formula & space group & system & functional & remark & result & experimental value \\
\hline
Ge1 Si2 & P-3m1 & +1% isotropic strain within the (0001) plane & GFN1-xTB (tight binding) & - & E_strain 2.310 meV per atom; average in-plane stress (tensile positive) 1.593 GPa & - \\
S4 Sn1 Zr1 & P-3m1 & superlattice with a 1 + 1 repeat & r²SCAN+D3(BJ) & - & density 4.108 g/cc; average nearest-neighbor distance ⟨d_NN⟩ 2.566 Å; cell length a 3.665 Å; unit-cell edge length c 11.76 Å; average nearest-neighbor distance around Sn (CN = 6) 2.570 Å; average nearest-neighbor distance around Zr (CN = 6) 2.562 Å & - \\
As2 Ca2 Ge1 Pd4 Si1 & Amm2 & - & OFR2 & - & V/N 18 Å^3/atom & - \\
Hf1 N2 Zr1 & I41/amd & - & DFT-PBEsol & - & V/N 12 Å^3/atom & - \\
scandium sesquioxide & R-3c & - & DFT-HSE06 & - & V/N 12 Å^3/atom & Sc2O3 (Ia-3): volume 11.96 Å³/atom (diffraction) \\
2H delafossite copper aluminum dioxide & - & - & r²SCANh & - & computed E_g 3.2 eV & - \\
indium(II) sulfide & Pnnm & -3% isotropic strain within the (010) plane & DD-r²SCANH & doubtful: the result may owe much to the strain of another method's geometry & computed E_g 2.0 eV & unstrained InS (β, orthorhombic, Pnnm): band gap 2.07 eV (indirect) \\
Cu8 Mn1 & I4/mmm & - & rev-vdW-DF2 & not the ground state; doubtful: it includes the strain energy of another functional's geometry & formation energy from the elements 0.1 eV atom⁻¹ & - \\
B3 In2 N5 & I-4m2 & - & DFT-HSE06 & - & density 6.154 g/cc; average nearest-neighbor distance ⟨d_NN⟩ 1.768 Å; cell length a 2.842 Å; unit-cell edge length c 22.18 Å; ⟨d⟩ from the B site to its 4 NNs 1.651 Å & - \\
Pt1 S3 Se1 Sn1 & Cm & - & rVV10 & - & B_0 40 GPa & - \\
Ba1 Sr1 Te2 & P4/mmm & - & DFT-r2SCAN & - & static relative permittivity 12 & - \\
strontium titanium trioxide & R-3 & - & PET-OMat-S (machine-learned potential) & - & V/N 14 Å^3/atom & SrTiO3 (Pm-3m): volume 11.85 Å³/atom (diffraction) \\